Compound, Symmetry, Theory, Remark, Cell volume per atom [Å^3/atom], expt.
SrBi2Nb2O9, Cmc2_1, vdW-DF2, -, 15.0, volume = 13.53 Å³/atom (diffraction)
In(OH)3, R-3, r2SCAN+D3, -, 9.0, -
NbPt3, P2_1/m, revPBE, -, 16.1, volume = 15.35 Å³/atom (diffraction)
cubic BaF2, -, "PET-MAD (a learned potential that was trained on r2SCAN), at its own relaxed structure and not DFT's", -, 19.8, volume = 19.86 Å³/atom (diffraction)
spodumene (LiAlSi2O6), -, optB86b-vdW, -, 9.9, "volume = 9.73 Å³/atom (297 K, diffraction)"
CsSbS2, P2_1/c, r2SCANh, -, 33.8, volume = 32.64 Å³/atom (diffraction)
half-Heusler LiCdP, F-43m, DFT-r2SCAN, -, 18.8, -
α-MoO3, Pnma, revTPSS, it relaxed far from the starting structure, 16.1, "volume = 12.68 Å³/atom (293 K, diffraction)"
Ti2GeC MAX phase, -, vdW-DF2, -, 14.3, -
Cs2AgInCl6 double perovskite, Fm-3m, DFT-PBE, -, 30.3, "volume = 28.68 Å³/atom (213 K, diffraction)"
RhGe, Pnma, DFT-PBE, -, 15.5, volume = 15.01 Å³/atom (diffraction)
BaMnO3, P6_3mc, DFT-PBE, -, 13.9, BaMnO3 (P63/mmc): volume = 13.54 Å³/atom (diffraction)
chalcopyrite AgGaSe2, -, r2SCANh, -, 24.8, volume = 24.42 Å³/atom (diffraction)
LiZnN, F-43m, vdW-DF3-opt2, -, 9.7, volume = 9.67 Å³/atom (diffraction)
NiB, Cmcm, DFT (LDA), -, 7.6, volume = 8.02 Å³/atom (diffraction)
orthorhombic Al2W3O12, -, revTPSS, -, 15.8, -
Ru2VSi, Fm-3m, vdW-DF3-opt2, -, 12.8, -
rutile GeO2, -, vdW-DF-cx, -, 9.4, volume = 9.23 Å³/atom (diffraction)
ZnAs, Pbca, r2SCAN0, -, 19.3, "volume = 19.46 Å³/atom (100 K, diffraction)"
hcp Zn, P63/mmc, DFT-HSE06, -, 15.3, volume = 15.21 Å³/atom (diffraction)
Cs3Nb2AsSe11, Cc, MS2, -, 32.8, volume = 31.08 Å³/atom (diffraction)
Cs2Hg3S4, Ibam, rVV10, -, 30.1, "volume = 29.19 Å³/atom (293 K, diffraction)"
o-Fe7C3, Pnma, vdW-DF3-opt2, -, 8.9, volume = 9.31 Å³/atom (diffraction)
Zn2SiO4, R-3, vdW-DF-cx, -, 12.5, volume = 12.52 Å³/atom (diffraction)